Computed values

| formula | symmetry | theory | V/N [Å3/atom] | measured |
|---|---|---|---|---|
| wurtzite GaAs | P6$_{3}$mc, no. 186 | SevenNet-0 (machine-learned potential) | 24 | GaAs (F-43m): volume = 22.59 Å³/atom (diffraction) |
| zircon-type LaVO$_{4}$ | - | PET-OMat-S+D3(BJ) (machine-learned potential) | 15 | LaVO4 (P21/c): volume = 13.91 Å³/atom (diffraction) |